* FeCoB (space group Pbcm, #57), (010) surface, film 7.5 angstroms in thickness: PBE work function 3.84 eV
* Ni2Cu5 (space group C2/m, #12), (100) surface, film 12.3 angstroms in thickness: PBEsol work function 4.70 eV
* WGeSi (space group I4mm, #107), (100) surface, film 4.9 angstroms in thickness: PBE work function 4.78 eV
* fcc Co, (110) surface, film 11.0 angstroms in thickness: PBEsol work function 4.53 eV; vs experimental value: Co (fcc, Fm-3m): work function = 5 eV
* Ru, (0001) surface, film 12.9 angstroms in thickness: PBE work function 5.02 eV; vs experimental value: work function = 5.52 eV (single crystal, (0001) face, photoemission)
* In (space group Im-3m, #229), (110) surface, film 8.1 angstroms in thickness: RPBE work function 3.77 eV; vs experimental value: In (I4/mmm): work function = 4.09 eV (polycrystal, photoelectric effect)
* Al2InN3 (space group P-3m1, #164), (10-10) surface, film 10.5 angstroms in thickness: PBE+D3(BJ) work function 4.50 eV
* ScAg2 (space group I4/mmm, #139), (001) surface, film 4.5 angstroms in thickness: LDA work function 4.56 eV
* AuCuSn2, film, in (10-10) orientation,, thickness: approx. 7 Å: PBEsol work function 4.27 eV
* NiAgAl2 (space group R-3m, #166), (11-20) surface, film 7.0 angstroms in thickness: WC work function 4.26 eV
* B2 FeAl, (110) surface, film 8.2 angstroms in thickness: PBE work function 4.57 eV
* TiAl2 (space group Cmmm, #65), (010) surface, film 12.1 angstroms in thickness: LDA work function 4.20 eV
* ordered NiGe0.5Si0.5 (space group Pmn21, #31), (010) surface, film 5.3 angstroms in thickness: PBE work function 4.66 eV
* WMoSi4 (space group Cmme), (110) surface, 7.9 Å film: PBE work function 4.79 eV
* TaMo3N4 (space group C2/m, #12), (010) surface, film 4.3 angstroms in thickness: PBEsol work function 4.03 eV
* Ni3Al4 (space group C2/m, #12), (001) surface, film 9.0 angstroms in thickness: PBEsol work function 4.51 eV
* NbOSe (space group P63mc, #186), two-dimensional structure, N = 2 layers: PBE+D3(BJ) (remark: doubtful) work function 5.26 eV
* CoSi2, film, in (111) orientation,, ≈9 Å thick, Si → Ti substitution at the outermost Si sites: PBEsol work function 2.88 eV
* Mo3S4Te2, neutral Mo monovacancy (V_Mo) (next to 3 S and 3 Te) in a sheet, supercell of 27 atoms: LDA (remark: doubtful) work function 4.65 eV
* VW3Ge2Si6 (space group C2/m), (100) surface, 3.9 Å film: PBEsol work function 4.64 eV
* hcp Cd (space group P63/mmc), (0001) surface, 13.2 Å film: PBE (remark: doubtful: the k-mesh, or the interpolation on it, may be too coarse) work function 3.79 eV; vs experimental value: Cd (hexagonal close-packed, P63/mmc): work function = 4.07 eV (photoelectric)
* Mo2CoS4 (space group C2/m, #12), (100) surface, film 16.9 angstroms in thickness: RPBE work function 3.22 eV
* MoFeCuMg (space group P4mm, #99), (110) surface, film 3.7 angstroms in thickness: PBEsol work function 4.15 eV
* Td-WTe2, two-dimensional structure, N = 3 layers: PBEsol work function 4.32 eV; vs experimental value: WTe2 (Pmn21): work function = 4.9 eV ((001) face, laser ARPES)